Simulation summary

NiLa2O4 in Cmce was studied in PBE0, where its calculated largest energy gap near the Fermi level equals 2.826 eV, its calculated energy gap between occupied and unoccupied states equals 2.826 eV and its maximum local spin moment equals 1.724 Bohr magnetons. As measured, NiLa2O4 (Cmce) has a band gap of 4.0 eV (charge-transfer gap from optical and X-ray absorption spectra) and an ordered moment of 1.7 μB (for Ni, roughly, by neutron diffraction). Within HSE06 hybrid DFT, Ga at the Cd position (Ga_Cd) (3-fold site) in Cd4KP3 in R-3m (1 in 16) (remark: doubtful: the k-mesh, or the interpolation on it, may be too coarse) is found to have a calculated largest energy gap near the Fermi level of 0.611 eV. Rh substituting for Sc in thortveitite-type Sc2Ge2O7 in C2/m (1 in 6) was studied in r2SCAN+SOC, where its calculated largest energy gap near the Fermi level equals 2.236 eV and its calculated energy gap between occupied and unoccupied states equals 2.236 eV. Within TPSSh, S at the O position (S_O) in RhBaSbO6 in P312 (16.7% S) is found to have a calculated largest energy gap near the Fermi level of 1.438 eV, a calculated energy gap between occupied and unoccupied states of 0.502 eV, a total spin moment per cell of 2 Bohr magnetons and a maximum local spin moment of 0.983 Bohr magnetons. Within DD-r2SCANH+SOC, a neutral O monovacancy (V_O) (next to 3 Bi) in Bi2AgO3F in P2_1/m (28-atom cell) is found to have a calculated largest energy gap near the Fermi level of 1.902 eV and a calculated energy gap between occupied and unoccupied states of 1.902 eV. Neutral antisite Co on the Y sublattice (Co_Y) in CoYF5 in C2/c (28-atom cell) was studied in HSE06 hybrid DFT, where its calculated largest energy gap near the Fermi level equals 2.636 eV, its calculated energy gap between occupied and unoccupied states equals 0.226 eV, its total spin moment per cell equals 16 Bohr magnetons and its maximum local spin moment equals 3.054 Bohr magnetons. Within r2SCAN meta-GGA, a neutral C monovacancy (V_C) in TlRbC2O6 in R-3 (30-atom cell) (remark: doubtful) is found to have a calculated largest energy gap near the Fermi level of 2.221 eV. Within HSE06 hybrid DFT, neutral interstitial Ge (Ge_i) in ordered Ge0.6Si0.4 in C2/c (50-atom cell) is found to have a calculated largest energy gap near the Fermi level of 0.806 eV and a calculated energy gap between occupied and unoccupied states of 0.000 eV. When Ge0.6Si0.4 (alloy, amorphous) is measured, the optical gap is 1.53 eV (film, hydrogenated (about 10 at.% H), E04 gap (absorption 10^4 cm-1), photothermal deflection spectroscopy). Within RS-DDH, Se substituting for Te (10-fold site) in La2STe2 in Cmc21 (1 in 12) is found to have a calculated largest energy gap near the Fermi level of 1.931 eV and a calculated energy gap between occupied and unoccupied states of 1.931 eV. Within r2SCANh, P at the O position (P_O) (2-fold site) in NbLiO3 in Pm (1 in 18) is found to have a calculated largest energy gap near the Fermi level of 1.415 eV, a calculated energy gap between occupied and unoccupied states of 1.415 eV, a total spin moment per cell of 1 Bohr magnetons and a maximum local spin moment of 0.346 Bohr magnetons. As measured, undoped NbLiO3 (R3c) has an optical gap of 3.81 eV (optical absorption). Within SCAN+rVV10, Mg at the Ge position (Mg_Ge) in half-Heusler PtTiGe in F-43m (1 in 8) is found to have a calculated largest energy gap near the Fermi level of 0.626 eV and a calculated energy gap between occupied and unoccupied states of 0.000 eV. ZnTl2SiTe4 in I-42m was studied in DFT (PBEsol), where its calculated largest energy gap near the Fermi level equals 0.271 eV and its calculated energy gap between occupied and unoccupied states equals 0.271 eV.